Computed values

Task: estimate the HSE06 result for a neutral Ti vacancy (15-fold site) in Ti10ZnSb5 (C2) (32-atom cell) (remark: doubtful: the average over energy may be far from the value at the Fermi level itself, and can even change the other way).
Answer: D(E) averaged from about 0.4 eV below to about 0.4 eV above EF 0.581 states/eV per atom

Q: What does HLE17 give for Ti substituting for Bi in GeBi2Se4 (R-3m) (1 in 8) (remark: doubtful)?
A: The calculated maximum bandgap in the neighbourhood of the Fermi energy is 0.489 eV.

Q: What does LDA give for Ru2IrCuAl2(101) (P4/mmm, tetragonal) (d_slab = 8.4 Å)?
A: The D(E) averaged from about 0.2 eV below to about 0.2 eV above EF is 1.034 states/eV per atom.

Q: What does PBEsol give for HfRhCuZn (F-43m, cubic)?
A: The lowest q = 0 optical phonon frequency ν_opt (minus sign if imaginary) is 129.6 cm^-1.

Q: What does HSE06 give for CrCoNiPt (Pmmm, orthorhombic)?
A: The calculated band-gap energy is 0.00 eV.

Task: estimate the PET-OMat-S (machine-learned potential) result for the point defect Te(i)× in ordered GeSe0.25Te0.75 (Cm, monoclinic) (relative to the pure elements, supercell of 24 atoms).
Answer: formation energy E_f 1.89 eV

As measured, undoped Bi4Si3O12 (I-43d) has an optical gap of 4.35 eV (single crystal, transmission cut-off wavelength).
Task: estimate the r2SCAN+rVV10 result for Co substituting for Si in Bi4Si3O12 (I-43d) (1 in 6).
Answer: calculated maximum bandgap in the neighbourhood of the Fermi energy 2.029 eV and calculated energy gap between occupied and unoccupied states 1.202 eV

Q: What does HSE06 give for ZrAgAl(001) (Cmcm, orthorhombic) (d_slab = 10.8 Å)?
A: The D(E) averaged from about 0.2 eV below to about 0.2 eV above EF is 0.428 states/eV per atom.